DFT results

Within DFT (r2SCAN), the Co_W defect in Ba2WO5 (Pnma) (1 in 4) is found to have a net magnetic moment of the simulation cell (spin only) of 3 μB and a largest on-site spin moment of 1.658 μB.

La2GaTe(11-20) (R-3m) (10.8 Å film) was studied in MACE-MPA-0 (machine-learned potential), where its surface formation energy equals 0.72 J/m2.

A free-standing 2D crystal of Zr4Se3Te5 (Pm) (1 layer) was studied in rev-vdW-DF2, where its electron work function equals 5.04 eV.

scheelite ErVO4 was studied in DFT (PBEsol), where its mean atomic volume equals 11.4 Å3/atom. Experimentally, ErVO4 (I41/amd) has a volume of 13.17 Å³/atom (diffraction).

Within PBE0, the S_Se defect (next to 1 Cd and 3 Hg) in Cd2Hg3ZnSe6 (P3m1) (1 in 24) is found to have a theoretical largest energy gap near the Fermi level of 1.211 eV and a theoretical HOMO-LUMO gap of 1.211 eV.

GdPdSb(10-10) (P6_3mc) (15.8 Å film) was studied in hybrid DFT (HSE06), where its magnetic moment equals 2.34 μ_B/atom.

Within hybrid DFT (HSE06), the V_O^{0} defect in Ti6Ga2O (Fm-3m) (36-atom cell, from the pure elements) (remark: doubtful: it includes the strain energy of another functional's geometry) is found to have an E_form of 6.11 eV.

LiBiF4(101) (I4_1/a) (14.3 Å film) was studied in SCAN+rVV10, where its ionisation energy equals 7.30 eV.

Within PET-OMAD-S (machine-learned potential), MgZn3SeTe3(010) (Cm) (6.4 Å film) is found to have a surface formation energy of 0.29 J/m2.

NbCrMo (Imma) was studied in DFT (r2SCAN), where its electronic density of states near the Fermi level (within about 0.4 eV) equals 1.046 states/eV per atom and its excess enthalpy over a mechanical mixture of Fd-3m NbCr2 and Fd-3m NbMo2 equals 28.43 meV per atom.

BaIrAlO6(11-20) (P312) (10.1 Å film) was studied in hybrid DFT (HSE06), where its theoretical band gap equals 1.09 eV.

The (010) surface of Cu2In2Sb (C2/m) (11.5 Å film) was studied in DFT (r2SCAN), where its electron work function equals 4.43 eV.

The V_Mg^{0} defect (site 3 of 3) in Mg5HfAu6 (P-1) (24-atom cell) was studied in DFT (r2SCAN), where its electronic density of states near the Fermi level (within about 0.4 eV) equals 0.368 states/eV per atom.

Within DFT (r2SCAN), Zr4CoAg (P4/mcc) is found to have an a-axis lattice constant of 6.615 Å, a length of lattice vector c of 5.445 Å, a mass per unit volume of 7.412 g/cc, a mean distance to the closest neighbouring atom of 2.695 Å and a shortest interatomic distance d_min of 2.689 Å.

Within hybrid DFT (HSE06), the Al_Co defect in marcasite-type CoSe2 (1 in 8) (remark: doubtful: the cell isn't fully relaxed) is found to have a substitutional energy of -0.94 eV.

Within hybrid DFT (HSE06), LuTlS2(11-20) (R-3m) (7.7 Å film) is found to have a theoretical band gap of 2.43 eV.

A neutral Ga interstitial in Ga3Al3As4Sb2 (Pmm2) (24-atom cell, from the pure elements) was studied in r2SCAN+rVV10 (remark: doubtful: it includes the strain energy of another functional's geometry), where its E_form equals 2.45 eV.

Within TM, the V_Cu^{0} defect in KCuH2 (I-42d) (32-atom cell, from the pure elements) (remark: doubtful: it includes the strain energy of another functional's geometry) is found to have an E_form of 0.80 eV.

Within hybrid DFT (HSE06), Sc4CSn2(001) (I4/mmm) (7.4 Å film) is found to have a theoretical smallest direct gap of 0.549 eV.

Within DFT (LDA), LaZnAl (Pnma) is found to have an electronic density of states near the Fermi level (within about 0.4 eV) of 0.586 states/eV per atom.

Ca2PN3(001) (Cmce) (11.2 Å film) was studied in DFT (LDA), where its CBM depth below vacuum equals 1.96 eV.

Within hybrid DFT (HSE06), the Te_Sc^{0} defect (site 2 of 3) in Sc5SbTe5 (P-1) (33-atom cell) is found to have an electronic density of states near the Fermi level (within about 0.4 eV) of 0.177 states/eV per atom.

Within r2SCAN+SOC, the V_Sr^{0} defect in SrRu2GeAs (I4mm) (25-atom cell) is found to have an electronic density of states near the Fermi level (within about 0.4 eV) of 0.517 states/eV per atom.

WMoS2Te2 (Pm) was studied in TASK, where its mh* (harmonic average over directions) equals 0.834 m0 and its median photon energy of the optical transitions equals 3.936 eV.

Within AM05, PbSn4S5(100) (I4) (13.7 Å film) is found to have a theoretical smallest direct gap of 0.847 eV.

The In_Sn defect in Au2Zn3Sn2 (P6_3/mmc) (1 in 12) was studied in r2SCAN+SOC, where its electronic density of states near the Fermi level (within about 0.4 eV) equals 0.290 states/eV per atom.

IrPd5 (P-6m2) was studied in hybrid DFT (HSE06), where its theoretical band gap equals 0.00 eV.

The Ru_Fe defect (site 1 of 3) in Fe4OF7 (Imm2) (1 in 12) was studied in hybrid DFT (HSE06), where its theoretical largest energy gap near the Fermi level equals 0.797 eV, its theoretical HOMO-LUMO gap equals 0.797 eV, its net magnetic moment of the simulation cell (spin only) equals 7 μB and its largest on-site spin moment equals 3.835 μB.

Within PET-OMAD-S (machine-learned potential), the Hg_Zn defect in BaAg2Zn2 (I4/mmm) (1 in 10) is found to have a substitutional energy of -0.38 eV.

Within DFT (r2SCAN), the Ir_In defect in φ-AgIn2 (1 in 16) is found to have an a-axis lattice constant of 6.849 Å, a length of lattice vector c of 5.690 Å, a mean distance between the dopant and its 15 nearest neighbours of 3.387 Å and a relative change in mean atomic volume of -1.134 %.

CrPdAgAu (Pmmm) was studied in DFT (LDA), where its theoretical band gap equals 0.00 eV.

The V_Zr^{0} defect in ZrTiSb2 (P2_1) (32-atom cell) was studied in DFT (r2SCAN), where its electronic density of states near the Fermi level (within about 0.4 eV) equals 0.589 states/eV per atom.